First-principles data

chalcopyrite CdSnP2 (space group I-42d), on the r2SCAN+rVV10 structure | GLLB-SC | calculated minimum direct band gap: 1.11 eV [measured: band gap = 1.17 eV (chalcopyrite, direct, lowest interband transition A)]
CaFe2O4-type strontium indium oxide | rev-vdW-DF2 | a-axis length: 9.876 Å | cell length b: 3.298 Å | length of lattice vector c: 11.562 Å [measured: a = 9.809, b = 3.265, c = 11.449 Å (diffraction, on the paper's own axes)]